ordered Cd₀.₅Zn₀.₅O [Cmmm], V_{O} (q = 0) (next to 2 Zn), 32-atom cell, from the pure elements; DFT-LDA (remark: doubtful: it includes the strain energy of another functional's geometry); formation energy E_f 3.76 eV
RhSeI [P21/m]; DFT-LDA (remark: doubtful: it relaxed to a cell whose proportions differ from the given one's by over 8%); E_form -0.51 eV/atom
Sc₄NiPt₃Se₁₄ [R3̄m]; DFT (PBEsol); volume per atom 21.2 Å^3/atom
LaYAgAl [P4mm]; SevenNet-0 (machine-learned potential); bulk modulus K 50 GPa
Ca12Sn3SiO4 [Im-3m]; DFT (r2SCAN); formation energy referenced to the Pm3̄m phases of Ca₃SnO and Ca₃SiO 2.659 meV per atom
ordered Mg₀.₂₅Zn₀.₇₅S [P4̄3m], Cu_{Zn}, 1 in 12; hybrid DFT (HSE06); calculated largest energy gap near the Fermi level 3.130 eV; calculated energy of the lowest unoccupied state relative to the highest occupied state 0.000 eV; vs experiment: Mg0.25Zn0.75S (alloy, P63mc): band gap = 3.95 eV (film, 300 K, optical transmission)
La₄InGe [P2₁/m], Ba_{La} (next to 2 Ge and 1 In), 1 in 16; DFT (PBEsol); substitutional energy 0.57 eV
Cu₄Ga₃AlO₈ [P2/m], In_{Ga} (site 2 of 3), 1 in 6; hybrid DFT (HSE06); calculated largest energy gap near the Fermi level 2.549 eV; calculated energy of the lowest unoccupied state relative to the highest occupied state 2.549 eV
SrTcO3, (110) film, about 10 Å thick (on the ordered crystal's own axes); TASK; calculated minimum direct energy gap 1.083 eV
In₅AlP₂As₄ [P1], Cd_{In} (site 1 of 5), 1 in 15; hybrid DFT (HSE06) (remark: doubtful: the k-mesh, or the interpolation on it, may be too coarse); calculated largest energy gap near the Fermi level 0.871 eV
AgAlSnSe₄ [I4̄], Cl_{Se}, 1 in 20; DFT (PBEsol); cell spin magnetic moment 0.999 Bohr magnetons; largest local magnetic moment (spin contribution) 0.184 Bohr magnetons
Ir₄CuAl₅ [P4/mmm], (101) face, 8.8 Å film; hybrid DFT (HSE06) (remark: doubtful: it includes the strain energy of another functional's geometry); γ_surf 2.91 J/m^2